formula & symmetry & case & functional & net magnetic moment [μB/atom] & experiment \\
\hline
L10 FePt & P4/mmm, tetragonal & at 6 GPa & r2SCAN meta-GGA & 1.8 & FePt (P4/mmm) at ambient pressure: net moment 1.7 μB/atom \\
tetragonal VNb2Pt & P42/mmc, tetragonal & - & DFT-LDA & 0.0 & - \\
orthorhombic Co4GaAlSn2 & Pmmm, orthorhombic & - & WC & 0.3 & - \\
tetragonal ErOF & P4/nmm, tetragonal & - & SOGGA & 1.0 & - \\